We ran AM05 on Sr3Lu2O5Te (P4/mmm) and found that its atomic volume is 18.7 Å3/atom.
We ran optPBE-vdW on Y2RuZnC (P4/mmm) (under biaxial strain of -2% in the (100) plane) and found that its atomic volume is 18.6 Å3/atom.
When C14H26PdO6 (P-1) is calculated with rVV10, the atomic volume is 8.6 Å3/atom.
We ran r²SCAN on E-phase TiNiSi (ε_[100] = +1%, uniaxial) and found that its atomic volume is 13.0 Å3/atom. In the lab, unstrained TiNiSi (Pnma) shows a volume of 13.19 Å³/atom (diffraction).
We ran r²SCAN+D3(BJ) on InAl3S4 (P63mc) and found that its atomic volume is 22.7 Å3/atom.
We ran MACE-MPA-0 (machine-learned potential) on VWCN (P3m1) (ε_[1-100] = -1.6%, uniaxial) and found that its atomic volume is 9.5 Å3/atom.
When Cs2LiVI6 (P-3m1) is calculated with GGA-PBEsol, the atomic volume is 37.2 Å3/atom.
We ran HSE on Cd3Mg2Se5 (Imm2) and found that its atomic volume is 27.9 Å3/atom.